Calculations on Y4O5 in P-1 with r2SCAN meta-GGA yield a mean atomic volume of 16.7 A^3/atom.

With r2SCAN meta-GGA, we obtain for RuRe2O6 in Pbcn, No. 60 (remark: the magnetic order is undecided) a magnetic moment of 0.06 μB/atom.

Calculations on Na2FeMoO4 in P2/m, No. 10 with r²SCAN+U yield an E(lowest collinear) − E(spin spiral) of 0.0 meV per magnetic atom, a spin-spiral rotation angle per unit length of 0 ° per nm, a canting angle from collinear alignment of the spin spiral's closest spins that rotate relative to each other of 0.00 degrees and a fractional lowering of the spin-twist energy by competing exchange of 10 %.

With r2SCAN meta-GGA, we obtain for RbGdRuH6 in F-43m, No. 216 a density ρ of 5.49 g/cm3, an energy above the lowest-energy combination of other phases of 73 meV/atom and a cohesion energy of 3.18 eV atom⁻¹.

Calculations on AgCu7Ir8Re8S32 in I-42m with HSE06 hybrid DFT yield a magnetic moment of 0.00 μB/atom.

Calculations on LaNiB in P-1, No. 2 with r2SCAN meta-GGA yield a mean atomic volume of 16.8 A^3/atom.

Calculations on WC-type VN in P-6m2 with r2SCAN meta-GGA yield an E_form of -1.35 eV atom⁻¹. In the lab, VN (face centred cubic, Fm-3m) shows a formation enthalpy of -218 kJ/mol.

Calculations on LaGeP2 in P21 with r²SCAN+rVV10 yield a magnetic moment of 0.00 μB/atom.

Calculations on Co2TiIn in Pmma with r2SCAN meta-GGA yield a density ρ of 7.57 g/cm3, an energy above the lowest-energy combination of other phases of 162 meV/atom, a cohesion energy of 4.24 eV atom⁻¹ and a density of states at the Fermi energy of 0.72 per eV per atom.

Calculations on ScRhCu2 in P4, No. 75 with r2SCAN meta-GGA yield an E_form of -0.42 eV atom⁻¹.

Calculations on Fe11Co2Pt3 in Pm-3m, No. 221 with r2SCAN meta-GGA yield a shear modulus of 82 GPa and a Young's modulus (Y) of 216 GPa.

With r2SCAN meta-GGA, we obtain for VFe in I4/mcm, No. 140 a mean atomic volume of 12.7 A^3/atom. In the lab, VFe (Pm-3m) shows a volume of 12.32 Å³/atom (diffraction).